Computed values

formula & symmetry & system & experiment & theory & net magnetization [μB per atom] \\
\hline
tetragonal intermetallic Sc4ZrFe5 & P4/mmm & - & - & AM05 & 0.48 \\
hexagonal manganese molybdenum nitride Mn2MoN & P-6m2 & - & - & HSEsol & 1.45 \\
C4H10Br2CuN10 & P-1 & - & - & PBEsol+SOC & 0.04 \\
tetragonal intermetallic MnCo3Pt2Ni2 & P-4m2 & pressurized to 4 GPa & - & r2SCAN+rVV10 & 1.43 \\
monoclinic niobium nickel oxide Nb3NiO8 & Cm & - & - & r2SCAN+rVV10 & 0.17 \\
trigonal rubidium plutonium chloride Rb2PuCl6 & P-3m1 & - & - & HISS & 0.44 \\
monoclinic intermetallic Au4Ni3 & Cm & - & - & optB88-vdW & 0.11 \\
monoclinic intermetallic Ni2Cu3Pt3Al2 & Pm & - & - & LDA & 0.06 \\
tetragonal strontium iron selenide SrFe2Se4 & I4/m & - & - & PBEsol+SOC & 0.15 \\
LiCrTe2 & R-3m & - & - & PBEsol & 0.75 \\
orthorhombic intermetallic Co2Pt2NiAl5 & Amm2 & - & - & SCAN+rVV10 & 0.19 \\
CaMnAl6 & P4/mmm & - & - & r²SCAN & 0.38 \\
trigonal cobalt aluminum silicide Co3Al2Si & P-3m1 & - & - & LDA & 0.12 \\
orthorhombic chromium boride CrB2 & Cmmm & ↑↑↓↓ spin order & - & MGGAC & 0.00 \\
trigonal KCrS2O8 & P-3 & - & saturation moment per atom = 0.25 μB (powder, 1.8 K, magnetisation against field) & r²SCAN & 0.25 \\
tetragonal titanium telluride TiTe3 & P4/mmm & (110) in-plane biaxial strain of +2% & - & PBEsol & 0.47 \\